Computed values

NH4Ga4F12 in No. 156 | r2SCAN | magnetic moment 0.0 μB per atom
K2CsP (0001) surface in No. 164 | r2SCAN+rVV10 | surface energy 0.2 J/m2
SnTiO4 in No. 35 | r2SCAN | static dielectric constant ε0 29
ZrHfScN3 in No. 156, spin-orbit: if heavy | the bands' velocities (r2SCAN, with PBEsol's spin-orbit correction) | Drude plasma energy at the r2SCAN level, with any correction for the spin-orbit interaction 6.28 eV
Al2SrGeO6 in No. 149 | r2SCAN | theoretical density 4.18 g cm⁻³ | atomisation energy per atom 5.84 eV atom⁻¹
BiPbSc3Te (20-21) surface in No. 186 | r2SCAN+rVV10 | surface energy 1.0 J/m2
PF3 in P213 | BSE on r2SCAN | X-ray linear dichroism (XLD) at the phosphorus K edge 0.00 Mb | E_CBM − E_peak for the first P K-edge XANES peak (BSE) 6.9 eV
Zr3Ag in Pm-3m, (100) surface | r2SCAN+rVV10 | surface energy 1.9 J/m2
InAu3Pd4 in No. 139 | r2SCAN | magnetic moment 0.0 μB per atom
In4ZnMgGe2N8 in No. 6, gap: own, wavelength: 589, thickness: 500 | r2SCAN with independent particles and r2SCANh's gap, at long wavelengths | long-wavelength refractive index (IPA) 2.37 | zero-frequency birefringence at the independent-particle level 0.027
6H hexagonal perovskite MoCr2Ba3O9 | r2SCAN+U, quasi-harmonic to first order | average linear thermal expansion coefficient at 300 K (r2SCAN+U) 9.8 10⁻⁶/K | mean linear thermal expansion coefficient from 300 to 1000 K calculated with r2SCAN+U 11.0 10⁻⁶/K | mode-averaged Gruneisen parameter ⟨γ⟩ at T = 300 K calculated with r²SCAN+U 1.60 | αK_T at 300 K from r²SCAN+U 3.98 MPa/K
Bi2GeS4 in No. 166 | r2SCAN with the gap of HSE06, with independent particles | thin-film extinction coefficient (k) at λ = 193 nm 1.93 | real part of the film's complex refractive index at 193 nm 0.98
W3BiSe6 in No. 187 | r2SCAN | ΔEf -0.5 eV atom⁻¹
NiTc3Sc2 in No. 166 | r2SCAN | theoretical density 7.65 g cm⁻³ | E_hull (compound itself excluded from the hull) 12 meV/atom | density of states at the Fermi level 0.82 per eV per atom
ZnBe2As2 in No. 115 | r2SCAN | theoretical density 4.63 g cm⁻³ | E_hull (compound itself excluded from the hull) 24 meV/atom | atomisation energy per atom 3.13 eV atom⁻¹ | density of states at the Fermi level 0.04 per eV per atom
CaLiN in No. 33, temperature: 300 | Boltzmann equation in PET-MAD, on a structure that the potential relaxed and DFT didn't | isotropic average of the lattice thermal conductivity κl at 300 K from MLP-based BTE calculations 2.36 W/m-K | maximum directional lattice thermal conductivity κ_lat at T = 300 K (BTE with MLIP force constants) 2.86 W/m-K | phonon thermal conductivity κph in the direction where it is lowest, from the Boltzmann equation with an ML potential at 300 K 1.71 W/m-K | ratio of maximum to minimum directional lattice thermal conductivity at 300 K from the Boltzmann transport equation with a machine learning interatomic potential 1.67 | directionally averaged lattice thermal conductivity κL of the isotopically pure crystal at 300 K from the phonon BTE with an ML potential 2.37 W/m-K | mean relative phonon linewidth at 300 K (BTE, machine-learning potential) 3.55 %
CaGeN2 (110) surface in No. 33 | r2SCAN (remark: may be polar) | surface energy 1.5 J/m2
ZnSiAsP in No. 24 | r2SCAN | shear modulus of elasticity 54 GPa | Young's modulus E 133 GPa
SrLi2O (112) surface in No. 129 | r2SCAN | work function φ 2.3 eV
V3AlRbO8 in No. 8 | r2SCAN+U (remark: the magnetic order is undecided) | largest atomic magnetic moment 0.83 μ_B | magnetization 0.24 T | energetic preference for ferromagnetism over the lowest-lying alternative ordering 0.0 meV per magnetic atom
Heusler GaTaRu2 | r2SCAN | theoretical density 12.93 g cm⁻³ | E_hull (compound itself excluded from the hull) -170 meV/atom | atomisation energy per atom 6.50 eV atom⁻¹
Fe3Te in No. 59, double counting: fixed, bands: r2scan, kelvin: 600, wavelength: 5000 | r2SCAN+DMFT at 600 K with no U on the anions and a fixed double counting | band gap in the paramagnetic state (DMFT optics) 0.0 eV | DMFT-calculated reflectivity R at λ = 5000 nm 79 % | DMFT absorption coefficient at 5000 nm 22.8 per μm | conductivity spectral weight from 0 to 0.5 eV in DMFT, normalised to its band-theory value 73 % | solar-weighted absorptance of a smooth, flat surface from dynamical mean-field theory 42 % | DMFT luminous transmittance of a 10 nm thick metallic film 25 %
Hf3ZrO8 in P1 | r2SCAN | ΔEf -3.8 eV atom⁻¹
K2SnCl2F2 in Pnma, (010) surface | r2SCAN+rVV10 | VBM depth below vacuum 5.8 eV
Ta7O19B in No. 6, temperature: 300 | Boltzmann equation in PBEsol | average lattice thermal conductivity at 300 K from the Boltzmann transport equation (PBEsol) 2.96 W/m-K | lattice thermal conductivity along the least conductive direction at 300 K (BTE, PBEsol) 1.35 W/m-K | ratio of highest to lowest directional lattice thermal conductivity at 300 K from the Boltzmann transport equation with PBEsol 4.22 | average phonon linewidth-to-frequency ratio at 300 K from the Boltzmann transport equation with PBEsol 5.29 % | ratio of off-diagonal to total phonon thermal conductivity at 300 K in a PBEsol BTE calculation 27.30 %
AuPS4 in No. 2 | rev-vdW-DF2 | magnetic moment 0.0 μB per atom
1T-GeS2 | HSE06+D3 | volume 19 Å3/atom; vs observed: GeS2 (I-42d): volume 22.88 Å³/atom (diffraction)
CuTmTe2 in No. 156 | r2SCAN+rVV10 | shear modulus of elasticity 27 GPa | Young's modulus E 70 GPa
ZnCuLi4Si2 in No. 187 | r2SCAN | ΔEf -0.3 eV atom⁻¹
orthorhombic CrVO4 in Cmcm, temperature: 300, mass of: Cr, mass: 27.0 | Boltzmann equation in r2SCAN, with Cr's mass set to 27 (remark: without scattering by spins) | orientation-averaged phonon thermal conductivity at 300 K from the Boltzmann transport equation using r²SCAN and a modified mass for one element 30.53 W/m-K | maximum directional κL at 300 K from the r2SCAN phonon Boltzmann transport equation with one element's mass modified 32.13 W/m-K | lowest directional κL at 300 K (r2SCAN, phonon BTE, mass of one element altered) 28.70 W/m-K | lattice thermal conductivity anisotropy κ_max/κ_min at 300 K with one element's mass changed (BTE, r2SCAN) 1.12 | orientationally averaged lattice thermal conductivity κl at 300 K with monoisotopic elements and mass substitution on one species (Peierls–Boltzmann equation, r2SCAN) 30.64 W/m-K | r2SCAN phonon thermal conductivity in the a direction at 300 K from Boltzmann transport theory with one element's mass artificially altered 30.77 W/m-K
CaSiP2 in I-42d | LAK | magnetic moment 0.0 μB per atom
IrOs3B4 (10-10) surface in No. 187 | r2SCAN | surface energy 2.7 J/m2